Computed values

Within optB88-vdW, InBN2 (P-6m2) is found to have a cell volume per atom of 15 A^3/atom. 2H-AsIn was studied in r²SCAN+D3(BJ), where its cell volume per atom equals 28 A^3/atom. In experiments on AsIn (F-43m), the volume is 27.79 Å³/atom (diffraction). Within MACE-MPA-0 (machine-learned potential), the Rh-Ni-Ag-Al compound Rh₂NiAgAl₁₂ (I4/mmm) (under 8 GPa) is found to have a cell volume per atom of 14 A^3/atom. Within LDA, tin magnesium oxide (SnMgO₂) (P4/nmm) is found to have a cell volume per atom of 17 A^3/atom. cadmium tin sulfide (CdSnS₃) (R3m) (uniaxial strain ∥ [11̄00]: -3%) was studied in LDA, where its cell volume per atom equals 20 A^3/atom. stishovite (O₂Si) (P4₂/mnm) (under 9 GPa) was studied in rigid-ion Morse (force field), where its cell volume per atom equals 8 A^3/atom. In experiments on O2Si (P42/mnm) at ambient pressure, the volume is 7.75 Å³/atom (diffraction). thallium telluride (Tl₂Te₅) (I4/m) (+0.8% biaxial strain parallel to (110)) was studied in PBEsol, where its cell volume per atom equals 34 A^3/atom. Within vdW-DF, AlB₅N₆ (Amm2) is found to have a cell volume per atom of 10 A^3/atom. tetragonal As₂BaNi₂ (under 3 GPa) was studied in PBE, where its cell volume per atom equals 20 A^3/atom. Within PET-MAD-S 1.6 (machine-learned potential), HfN (P63/mmc) (+3% biaxial strain in the (0001) plane) is found to have a cell volume per atom of 12 A^3/atom. As measured, unstrained HfN (Fm-3m) has a volume of 11.53 Å³/atom (diffraction). Within LDA, Hg2ZnSe2Te (Immm) is found to have a cell volume per atom of 22 A^3/atom. AlAsGa₂N₄ (Pm) was studied in PET-OMAD-S+D3(BJ) (machine-learned potential), where its cell volume per atom equals 12 A^3/atom.